DFT results

crystal & symmetry & system & experimental value & method & remark & result \\
\hline
GeSe3Si & C2/m, monoclinic & - & - & hybrid DFT (HSE06) & - & calculated minimum direct band gap 1.45 eV; calculated Eg (with SOC) 1.41 eV \\
Cu2SSe2Sn & Cmc21, orthorhombic & - & - & hybrid DFT (HSE06) & - & calculated minimum direct band gap 0.43 eV; calculated Eg (with SOC) 0.42 eV \\
Ba3N8O8Si8Sr & P1, triclinic & - & - & hybrid DFT (HSE06) & - & calculated minimum direct band gap 5.60 eV; calculated Eg (with SOC) 5.60 eV; density 4.21 g/cm3; energy relative to competing phases -2 meV/atom \\
CuAu-ordered AsGa2P & P-4m2, tetragonal & - & AsGa2P (alloy, F-43m): band gap 2.0 eV (300 K); GaP0.5As0.5 (alloy, F-43m): smallest direct gap 2.04 eV (polycrystal, 1e+17 carriers per cm³, 300 K, electroreflectance) & hybrid DFT (HSE06) & - & calculated minimum direct band gap 2.00 eV; calculated Eg (with SOC) 1.79 eV \\
AgAlTe2 & I-42d & - & band gap 2.27 eV (chalcopyrite, 300 K), band gap 2.27 eV (chalcopyrite, direct) & hybrid DFT (HSE06) & - & calculated minimum direct band gap 2.07 eV; calculated Eg (with SOC) 1.87 eV \\
CaIn2O4 & Pnma, orthorhombic & - & band gap 3.88 eV (orthorhombic, powder, diffuse reflectance) & HSEsol & - & calculated minimum direct band gap 3.65 eV; calculated Eg (with SOC) 3.64 eV; density 6.48 g/cm3; energy relative to competing phases -20 meV/atom \\
CsAcHgTe3 & Cmcm & - & - & hybrid DFT (HSE06) & - & calculated minimum direct band gap 1.83 eV; calculated Eg (with SOC) 1.56 eV \\
B2MgO6Sr2 & C2/m, monoclinic & - & optical gap 7.21 eV (single crystal, UV cut-off edge in transmission) & hybrid DFT (HSE06) & - & calculated minimum direct band gap 6.53 eV; calculated Eg (with SOC) 6.53 eV \\
ZnWO4 & P2/c & - & - & hybrid DFT (HSE06) & - & calculated minimum direct band gap 4.42 eV; calculated Eg (with SOC) 4.38 eV \\
HfS4Sr2 & Pbam, orthorhombic & - & - & HSEsol & - & calculated minimum direct band gap 2.26 eV; density 4.73 g/cm3; energy relative to competing phases 19 meV/atom \\
wurtzite ZnS & P63mc & - & band gap 3.91 eV (2H, 2 K, gap at Gamma) & hybrid DFT (HSE06) & - & calculated minimum direct band gap 3.49 eV \\
Ag4O32S8SbY3 & Cm, monoclinic & spin polarisation off & - & r2SCANh & - & calculated minimum direct band gap 4.98 eV; density 3.78 g/cm3 \\
BKSe3Tl2 & P21/m, monoclinic & - & - & hybrid DFT (HSE06) & - & calculated minimum direct band gap 1.54 eV; calculated Eg (with SOC) 1.32 eV \\
AgBHg2Se4 & Pmn21, orthorhombic & - & - & hybrid DFT (HSE06) & - & calculated minimum direct band gap 1.02 eV; calculated Eg (with SOC) 0.92 eV \\
AlAs3GeZn & Cm, monoclinic & - & - & hybrid DFT (HSE06) & - & calculated minimum direct band gap 0.99 eV; calculated Eg (with SOC) 0.71 eV \\
B2BaO7Sb2 & P63/m, hexagonal & - & - & hybrid DFT (HSE06) & - & calculated minimum direct band gap 3.89 eV; calculated Eg (with SOC) 3.83 eV \\
Cd4HgTe5 & I-4, tetragonal & - & Cd4HgTe5 (alloy, F-43m): band gap 1.05 eV (300 K, optical transmission) & hybrid DFT (HSE06) & - & calculated minimum direct band gap 1.24 eV \\
Nd6Ge3S14 & P3 & - & - & hybrid DFT (HSE06) & 4f levels left out & calculated minimum direct band gap 2.06 eV; calculated Eg (with SOC) 1.76 eV \\
CuF6U & R-3, rhombohedral & - & - & hybrid DFT (HSE06) & - & calculated minimum direct band gap 1.14 eV \\
NaS2Sb & C2/m, monoclinic & - & NaS2Sb (C2/c): optical gap 1.73 eV (at room temperature, by diffuse reflectance, on a powder); NaS2Sb (alloy, Fm-3m): smallest direct gap 2.0 eV (film, optical absorption) & hybrid DFT (HSE06) & - & calculated minimum direct band gap 0.87 eV; calculated Eg (with SOC) 0.85 eV \\
NaNdO2 & R-3m, rhombohedral & - & - & hybrid DFT (HSE06) & 4f levels left out & calculated minimum direct band gap 5.61 eV \\
CdAsS3 & C2/m & - & - & hybrid DFT (HSE06) & - & calculated minimum direct band gap 2.90 eV; calculated Eg (with SOC) 2.57 eV \\
F6MnRe & R-3, rhombohedral & - & - & hybrid DFT (HSE06) & - & calculated minimum direct band gap 4.50 eV; calculated Eg (with SOC) 3.67 eV \\
SnH3CPO3 & P21/c, monoclinic & - & - & hybrid DFT (HSE06) & - & calculated minimum direct band gap 4.90 eV \\